Hf₀.₅Zr₀.₅O₂ (polar orthorhombic, Pca2_1) with La on 6.25% of cation sites and O-site vacancies of which 1.56% of O sites are compensating and 1.56% uncompensated, fully relaxed Hf₁₅Zr₁₅La₂O₆₂ supercell, one special quasi-random structure | r²SCAN (remark: not checked against measurements) | cell length a 5.291 Å | unit-cell dimension along the b axis 5.071 Å | unit-cell dimension along the c axis 5.117 Å
vacancy-compensated Zn-doped Pca2₁ ZrO₂, Zn on 3.12% of cation sites and vacancies on 1.56% of O sites, (001) epitaxial film, -2% biaxial strain, alloy modeled by one Zr₃₁ZnO₆₃ SQS | r²SCAN (remark: not checked against measurements) | cell length a 5.174 Å | unit-cell dimension along the b axis 4.968 Å | unit-cell dimension along the c axis 5.175 Å
β-Mn-type Mo₃Re₂C | r²SCAN | cell length a 6.901 Å [experiment: a = 6.86 Å (X-ray diffraction)]
scandium-doped GaN, hexagonal BN-like polymorph with planarity enforced, 33.3% cation-site doping, in-plane lattice fixed to that of wurtzite (0001) at 0% biaxial strain, one Ga₃₂Sc₁₆N₄₈ special quasirandom structure | r²SCAN (remark: not checked against measurements) | cell length a 3.304 Å | unit-cell dimension along the c axis 4.875 Å
polar Pca2₁ phase of Hf₀.₅Zr₀.₅O₂ with 6.25 cat.% Sn, (001) epitaxial film, -2% biaxial strain, alloy modeled by one Hf₁₅Zr₁₅Sn₂O₆₄ SQS | r2SCAN+rVV10 (remark: not checked against measurements) | cell length a 5.150 Å | unit-cell dimension along the b axis 4.936 Å | unit-cell dimension along the c axis 5.130 Å
hcp Re (P6₃/mmc) | r²SCAN (remark: the lattice has imaginary phonons at 295 K in one or more functionals) | cell length a 2.758 Å | length of lattice vector c 4.462 Å [experiment: a = 2.761, c = 4.458 Å (hcp, 293 K)]
Ca-Ti co-doped wurtzite AlN with 16.7% Ca and 16.7% Ti on the cation sites, (0001) epitaxial film, +2% biaxial strain, alloy modeled by one Al₃₂Ca₈Ti₈N₄₈ SQS | PBEsol (remark: not checked against measurements) | cell length a 3.320 Å | unit-cell dimension along the c axis 4.982 Å
w-ZnO, (0001) thin film under -1% biaxial strain | r²SCAN (remark: not checked against measurements) | cell length a 3.203 Å | unit-cell dimension along the c axis 5.264 Å
Zr-substituted perovskite SrTiO₃ (1 Zr on Ti sites per 4 formula units), stress-free, space group P1, pseudocubic axes a ≤ b ≤ c | PBEsol (remark: not checked against measurements) | a-axis length 3.925 Å | length of lattice vector b 3.931 Å | length of lattice vector c 3.986 Å | V per formula unit 61.50 Å³ | average cation–anion–cation bond angle between linked octahedra 165.9 degrees | maximum lattice angle deviation from 90° 0.1 degrees
anatase TiO₂ co-doped with 1 In substituting for Ti and 1 interstitial H per 8 formula units, stress-free Cm phase, most stable arrangement tested, ideal anatase frame with a ≤ b | r2SCAN+rVV10 (remark: not checked against measurements) | a-axis length 3.778 Å | length of lattice vector b 3.836 Å | length of lattice vector c 9.764 Å | V per formula unit 35.38 Å³ | maximum lattice angle deviation from 90° 0.1 degrees
polar orthorhombic (Pca21) Hf0.5Zr0.5O2 with Be on 3.12% of the cation sites and compensating vacancies on 1.56% of the O sites, stress-free, one quasi-random Zr16Hf15BeO63 cell | r2SCAN+rVV10 (remark: not checked against measurements) | cell length a 5.244 Å | unit-cell dimension along the b axis 5.038 Å | unit-cell dimension along the c axis 5.080 Å
magnesium- and tungsten-doped TiO₂ anatase (1 Mg and 1 W in place of titanium in 8 formula units), lowest-energy arrangement identified, zero stress, space group P-42m, ideal anatase cell setting with a ≤ b | r2SCAN+rVV10 (remark: not checked against measurements) | a-axis length 3.782 Å | length of lattice vector b 3.782 Å | length of lattice vector c 9.644 Å | V per formula unit 34.49 Å³
h-BN-like bulk Al₀.₇₅Sc₀.₂₅N (layers kept flat) with 6.25% of the cations replaced by Ca and 2.08% of the N atoms removed for charge compensation, fully relaxed Al₃₃Sc₁₂Ca₃N₄₇ supercell, one special quasi-random structure | r2SCAN+rVV10 (remark: not checked against measurements) | cell length a 3.441 Å | unit-cell dimension along the c axis 4.298 Å
Y,Ge-codoped polar orthorhombic (Pca2_1) HfO₂ with Y on 12.5% and Ge on 6.25% of the cation sites and compensating vacancies on 3.12% of the O sites, fully relaxed Hf₂₆Y₄Ge₂O₆₂ supercell, one special quasi-random structure | LDA (remark: not checked against measurements) | cell length a 5.175 Å | unit-cell dimension along the b axis 5.022 Å | unit-cell dimension along the c axis 5.044 Å
Zn-Hf co-doped wurtzite AlN with 8.33% Zn and 8.33% Hf on the cation sites, (0001) epitaxial film, -3% biaxial strain, alloy modeled by one Al₄₀Zn₄Hf₄N₄₈ SQS | PBEsol (remark: not checked against measurements) | cell length a 3.074 Å | unit-cell dimension along the c axis 5.121 Å
Hf-doped rutile TiO₂ (6 Hf replacing Ti in 8 formula units), single SQS, zero stress, space group Cm, ideal rutile axes with a ≤ b | r2SCAN+rVV10 (remark: not checked against measurements) | a-axis length 4.773 Å | length of lattice vector b 4.773 Å | length of lattice vector c 3.150 Å | V per formula unit 35.88 Å³ | maximum lattice angle deviation from 90° 0.3 degrees